With HSE06, we obtain for Cd4Se3Te (space group R3m) a calculated direct band gap of 0.901 eV.
Calculations on Rb2GeBr2I2 (space group I4/mmm) with HSE06 yield a calculated direct band gap of 1.758 eV.
With HSE03, we obtain for TiSi2C3 (space group Imm2) a calculated direct band gap of 1.683 eV.
Calculations on a freestanding sheet of Bi5SbS3Te6 (space group Cm) (thickness 1 layer) with HSE06+D3(BJ) yield a calculated direct band gap of 1.473 eV and a reciprocal of the direction-averaged inverse hole effective mass of 0.355 m₀.
Calculations on a (100)-oriented K3H2F surface (space group Immm) (t_film = 3.9 Å) with HISS yield a calculated direct band gap of 4.229 eV.
With PBEsol, we obtain for a (100)-oriented ordered PbSe0.5Te0.5 surface (space group Pmn2_1) (t_film = 11.1 Å) a calculated direct band gap of 0.719 eV. As measured, bulk PbSe0.5Te0.5 (alloy, Fm-3m) has a band gap of 0.3 eV (300 K, optical gap).
With HISS+SOC, we obtain for a (11-20)-oriented GaCdSbSe surface (space group R3m) (t_film = 19.4 Å) a calculated direct band gap of 1.473 eV.
With sX-LDA, we obtain for the (010) surface of InGa2P2Sb (space group Cm) (8.2 Å film) a calculated direct band gap of 1.519 eV.